First-principles data

K3 Nb1 O9 Ta2 (space group P-3m1, #164) / evGW0@PBEsol / computed band gap: 3.45 eV
Al3 O6 P2 Sc3 (space group C2/m, #12) / evGW0@r²SCAN / computed band gap: 3.14 eV
Ca1 Mg1 S1 Se1 (space group Amm2, #38), uniaxial [010] strain of -3.6% / r²SCANh / computed band gap: 3.64 eV
H2 Rb1 Si1 (space group C2, #5) / DFT (r2SCAN) / computed band gap: 2.48 eV
ordered Sc0.5In0.25Al0.25N (space group R3m, #160), under biaxial strain of +1.5% in the (0001) plane / mBJ / computed band gap: 1.89 eV
Al2 As1 In2 N3 (space group Pm, #6) / SOGGA / computed band gap: 0.00 eV
silver thioaluminate (space group P-4m2, #115), under 0.5 GPa pressure / r²SCANh / computed band gap: 2.78 eV; vs expt.: AgAlS2 (I-42d) at ambient pressure: band gap = 3.13 eV (single crystal, room-temperature gap)
C1 Hf3 N3 Zr1 (space group I4mm, #107), lattice parameters set to Hf3TiCN3 values / hybrid DFT (HSE06) / computed band gap: 0.00 eV
As1 Ba1 Ga1 Rh2 (space group I4mm, #107), under biaxial strain of -1% in the (100) plane / DFT (r2SCAN) / computed band gap: 0.00 eV
La2 N1 (space group P4/mmm, #123), lattice parameters set to La2O values / TM / computed band gap: 0.00 eV
C1 Ga1 Ta1 Ti1 (space group P-3m1, #164), under biaxial strain of -3% in the (0001) plane / DFT (LDA) / computed band gap: 0.00 eV
Al1 Mn1 Ni1 Ru1 (space group F-43m, #216), uniaxial [001] strain of +2.25% / DFT (PBEsol) / computed band gap: 0.00 eV
SrCu2O3 (space group Pmmn) / DFT (PBEsol) / computed band gap: 0.00 eV
Cr3N2 (space group R-3m), -2.4% uniaxial strain along [1-100] / DFT (LDA) / computed band gap: 0.00 eV
ordered Sc0.25Al0.75N (space group Amm2, #38) / HISS / computed band gap: 5.14 eV
SnGeSe4 (space group C2/m), -0.75% biaxial strain in the (100) plane / N12-SX / computed band gap: 0.77 eV
La1 Nb1 O6 Zr1 (space group P312, #149) / DFT (PBEsol) / computed band gap: 3.72 eV
ordered AlAs0.5Sb0.5 (space group P3m1, #156) / hybrid DFT (HSE06) / computed band gap: 0.99 eV
ordered SrGa1.5Al0.5 (space group P-6m2, #187) / DFT (LDA) / computed band gap: 0.00 eV
P2 Ru2 Y1 (space group I4/mmm, #139), shear strain of +3.38% between the [100] and [001] directions / DFT (r2SCAN) / computed band gap: 0.00 eV
Bi1 Ca2 Mg2 P2 Sb1 Sr2 (space group Cm, #8) / optB88-vdW / computed band gap: 0.83 eV
Hf6 In2 Mo3 Tl1 (space group Cmmm, #65) / AM05 / computed band gap: 0.00 eV
Al2 As2 Ga1 P1 (space group I-4m2, #119) / DD-r²SCANH / computed band gap: 2.19 eV
Cd1 Sc2 (space group Cmcm, #63) / vdW-DF-cx / computed band gap: 0.00 eV